Calculations on In4Rh2IrBa (No. 166) (+4.5% biaxial strain in the (11-20) plane, other dimensions held) with HSE06 hybrid DFT yield a calculated energy gap of 0.00 eV.

With r2SCAN+SOC, we obtain for Pb3CaGe2O8 (No. 5) (+1% uniaxial strain along [010], other dimensions held) a calculated energy gap of 3.08 eV.

Calculations on SnRb2ClBr5 (No. 107) with r2SCAN0 yield a calculated energy gap of 3.63 eV.

Calculations on Al2YLaO6 (No. 44) with r2SCAN meta-GGA yield a maximum first-shell Al–neighbour separation r_max of 1.923 Å.

With r2SCAN meta-GGA, we obtain for Sr5B3O9F (No. 8) a V/N of 14.8 Å³/atom. In experiments on Sr5B3O9F (Pnma), the volume is 13.86 Å³/atom (diffraction).

With MACE-MPA-0 (machine-learned potential), we obtain for Al2MgP2 (No. 194) a V/N of 19.8 Å³/atom.

With RPA@PBEsol, we obtain for Na2LiNiH6 (Fm-3m) (remark: doubtful: it includes the strain energy of another functional's geometry) a heat of formation of -0.15 eV atom⁻¹.

With HSE06+D3(BJ), we obtain for C10H10Cl2HgN6O2 (No. 2) (at 3 GPa) a V/N of 9.6 Å³/atom. Experimentally, C10H10Cl2HgN6O2 (P-1) at ambient pressure has a volume of 11.54 Å³/atom (298 K, diffraction).

With PET-OMat-S (machine-learned potential), we obtain for Al3Rh2W (No. 123) a second-order elastic constant C44 of 114.8 GPa, a Poisson's ratio (Voigt–Reuss–Hill average) of 0.319, a polycrystalline longitudinal elastic wave velocity v_l of 5.639 km/s, a transverse acoustic velocity v_T in polycrystalline form of 2.907 km/s and a Θ_D (elastic) of 400.7 K.

With MACE-MPA-0 (machine-learned potential), we obtain for CdMnMg2SeTe3 (No. 6) (remark: not the ground state) a K_0 of 37 GPa.

Calculations on HfSiC2 (No. 186) with DFT (PBEsol) yield a heat of formation of -0.06 eV atom⁻¹.

With BEEF-vdW, we obtain for Bi2NiMn6 (No. 189) (remark: not the ground state) a heat of formation of 0.31 eV atom⁻¹.